When CsI (Pm-3m) is measured, the band gap is 6.2 eV.
Q: What does GW (G0W0@PBE) give for CsCl-type caesium iodide (space group Pm-3m, No. 221)?
A: The computed direct gap Eg,dir is 5.668 eV.

Q: What does HSE06@PBE give for rhombohedral potassium metaniobate (space group R3m, No. 160) (uniaxial strain ∥ [0001]: +0.5%)?
A: The computed direct gap Eg,dir is 4.843 eV.